DFT results

compound & symmetry & case & experimental value & theory & remark & atomic volume [Å³/atom] \\
\hline
Sc2Ni9Ga & P4/mmm & -1.2% biaxial strain in the (001) plane & - & MACE-MPA-0 (machine-learned potential) & - & 12 \\
O'3-sodium nickel oxide & C2/m & (001)-plane biaxial strain: -0.75% & unstrained NaNiO2 (C2/m): volume 9.98 Å³/atom (diffraction) & DFT (r2SCAN) & - & 10 \\
PuPt2 & Fd-3m & - & volume 18.53 Å³/atom (diffraction) & SevenNet-0 (machine-learned potential) & - & 19 \\
Mg6Pd8BiAs & P2/m & - & - & DFT (r2SCAN) & - & 16 \\
Pd3Au & Cmmm & - & - & DFT (r2SCAN) & - & 16 \\
Zr5Se4 & I4/m & [110] axis strained uniaxially by +2% & - & DFT (PBEsol) & - & 22 \\
Sr4Al5Sn & Amm2 & - & - & DFT (r2SCAN) & - & 31 \\
Nb3Mo3PbGe & R3 & [0001] axis strained uniaxially by +2% & - & DFT (PBEsol) & - & 17 \\
V7Ru & I4/mmm & - & - & hybrid DFT (HSE06) & - & 13 \\
scheelite-type yttrium orthovanadate & - & - & YVO4 (I41/amd): volume 13.28 Å³/atom (diffraction) & PET-OMAD-S (machine-learned potential) & - & 12 \\
AgCdInSe3 & P1 & 71% unlike-species pairs, Cm ordering & - & DFT (PBEsol) & - & 28 \\
zirconium dodecaboride (ZrB12) & Fm-3m & - & volume 7.82 Å³/atom (293 K, diffraction) & PBEsol+D3(BJ)-ATM & - & 8 \\
MgHg2S3 & Cm & atomic ordering with Cm symmetry & - & r2SCAN+D4 & - & 25 \\
c-hafnium oxide & - & - & volume 11.15 Å³/atom (diffraction) & DFT (r2SCAN) & - & 11 \\
Sr2Ga2Bi & Cmmm & - & - & DFT (PBEsol) & - & 28 \\
MgCdHg2Se4 & R3m & 10% unlike-species pairs, R3m ordering & - & SevenNet-0+D3(BJ) (machine-learned potential) & - & 28 \\
RbCaSbBr6 & P312 & - & - & hybrid DFT (HSE06) & - & 40 \\
Y2Sc2BiS3 & Cmmm & - & - & DFT (r2SCAN) & - & 22 \\
MgPb4Zn2Te7 & Imm2 & - & - & DFT (PBEsol) & - & 38 \\
Sc2Ag2Cu2InGa & P-4m2 & - & - & DFT (r2SCAN) & - & 17 \\
CoNi4Al5 & P3m1 & - & - & DFT-LDA & - & 12 \\
BeHgGe2N4 & C222 & - & - & DFT (PBEsol) & - & 16 \\
LaZrN2 & R-3m & (0001)-plane biaxial strain: +0.75% & - & rev-vdW-DF2 & - & 15 \\
CsLiCdSe2 & C2 & - & - & DFT (PBEsol) & doubtful: it relaxed to a cell whose proportions differ from the given one's by over 8% & 28 \\